First-principles data

When β-hafnium metal is calculated with PET-MAD-S 1.6 (machine-learned potential), the volume per atom is 22.1 Å³ per atom. When Hf (P63/mmc) is measured, the volume is 22.38 Å³/atom (diffraction). We ran r2SCAN on Ti2HfC (space group P6_3/mmc) and found that its volume per atom is 15.3 Å³ per atom. When Ge2SnTe4 (space group C2/m) ((001)-plane biaxial strain: -1.6%) is calculated with PET-MAD-S 1.6 (machine-learned potential), the volume per atom is 30.1 Å³ per atom. We ran r2SCAN on NaAgBaFeV2O8 (space group P3m1) (+2% biaxial strain in the (0001) plane, other dimensions held) and found that its elastic strain energy is 6.990 meV per atom and its mean biaxial stress (tension positive) is 4.546 GPa. When IrGe (space group Pnma) (pressure: 12 GPa) is calculated with r2SCAN, the DOS within ~0.2 eV of EF is 0.466 states/eV per atom. When Mg4HgPbSe4Te2 (space group Cm) ((010)-plane biaxial strain: +1.5%) is calculated with SCAN+rVV10, the effective mass of electrons is 0.25 m_e. When In2Al4As5Sb (space group P3m1) is calculated with SCAN+rVV10 (remark: doubtful: it includes the strain energy of another functional's geometry), the ΔHf is -0.40 eV per atom. We ran rVV10 on CSe2 (space group R-3c) and found that its volume per atom is 28.3 Å³ per atom. When AsH4Br (space group P4/nmm) (on the lattice of PH4Br) is calculated with DD-RSH-CAM, the theoretical VBM–CBM gap is 6.01 eV. When Cd4HgZnTe6 (space group P3m1) (+3% axial strain in the [0001] direction) is calculated with HSE06, the theoretical VBM–CBM gap is 0.95 eV. We ran HSE06 on MnPd8 (space group I4/mmm) (alternating spin-up and spin-down (110) planes) and found that its total magnetic moment per atom is 0.00 Bohr magnetons per atom. When B2SbAs (space group P-4m2) is calculated with PBEsol, the K0 is 121 GPa. We ran PBEsol+DMFT on Ti4CdSb (space group P-6m2) and found that its largest screened d-shell local moment in the paramagnetic phase is 0.335 μ_B, its largest instantaneous d-electron local moment is 1.739 μ_B and its ratio of the quasiparticle effective mass to the band mass is 1.307. When CsGeBiI6 (space group P312) is calculated with vdW-DF-C09 (remark: doubtful: it relaxed to a cell whose proportions differ from the given one's by over 8%), the volume per atom is 46.8 Å³ per atom. We ran MACE-MPA-0 (machine-learned potential) on YSc2S3 (space group P-3m1) (-2% axial strain in the [11-20] direction) and found that its elastic strain energy is 2.559 meV per atom and its uniaxial stress (tension positive) is -2.223 GPa. When CsInI3 (space group R-3) ((0001)-plane biaxial strain: +0.75%) is calculated with CHGNet 0.3.0 (machine-learned potential), the volume per atom is 51.4 Å³ per atom. When InAl5AsSb5 (space group P3m1) is calculated with HSE06, the theoretical VBM–CBM gap is 1.17 eV. We ran SevenNet-l3i5 (machine-learned potential) on HfTi2V2N5 (space group R3m) and found that its ΔHf is -1.45 eV per atom. When β-GaS (space group P63/mmc) (+1.5% uniaxial strain along [11-20], other dimensions held) is calculated with r2SCAN0, the theoretical minimum direct energy gap is 3.577 eV. In experiments on unstrained GaS (P63/mmc), the smallest direct gap is 2.92 eV (modulated reflectance at room temperature). When Rb2MgMnF6 (space group Fm-3m) (ferromagnetic) is calculated with TPSSh, the largest atomic spin magnetic moment is 4.637 μ_B. When CuCr2Te4 (space group Fd-3m) (spins up-up-down-down) is calculated with HSE06, the largest atomic spin magnetic moment is 3.155 μ_B. In the lab, CuCr2Te4 (spinel, Fd-3m) shows an ordered moment of 3.1118 μB (for Cr, 4.2 K, B site). We ran r2SCAN on Mn6NiBi2 (space group P-62m) ((10-10)-plane biaxial strain: -3%) and found that its volume per atom is 18.2 Å³ per atom. We ran B1WC on Cs2NaMnH6 (space group P-3m1) (remark: doubtful) and found that its theoretical VBM–CBM gap is 2.32 eV. We ran PBEsol on Hf4CoGa (space group P4/mcc) and found that its ΔHf is -0.36 eV per atom. We ran HSE06+D3(BJ) on C12H12Br2Cl2AuN2 (space group P-1) (+2.4% uniaxial strain along [100], other dimensions held) and found that its theoretical VBM–CBM gap is 0.00 eV. When sulfurous anhydride (SO2) (space group Aea2) (+2% axial strain in the [010] direction) is calculated with GW (G0W0 from r2SCAN), the theoretical minimum direct energy gap is 7.689 eV. When YScO4 (space group Cm) ((001)-plane biaxial strain: -1%) is calculated with rSCAN, the hole effective mass (harmonic mean over directions) is 2.237 m_e. When CsICl6 (space group R-3) (-4.5% biaxial strain in (0001), no Poisson relaxation) is calculated with PBEsol, the median optical transition energy E_med is 4.304 eV, the elastic strain energy is 15.51 meV per atom and the mean biaxial stress (tension positive) is -1.637 GPa. We ran PBEsol on GdRhGa (space group Cmcm) and found that its theoretical VBM–CBM gap is 0.00 eV. When PbSnTe2 (space group P-1) (P-1 ordering) is calculated with HSE06 (remark: doubtful: it includes the strain energy of another functional's geometry), the ΔHf is -0.33 eV per atom. We ran TPSSh on Cd3HgS3Te (space group P3m1) (pressure: 4 GPa) and found that its theoretical VBM–CBM gap is 0.18 eV. We ran PBEsol on Hf6MoSi (space group Pm-3) and found that its volume per atom is 19.2 Å³ per atom.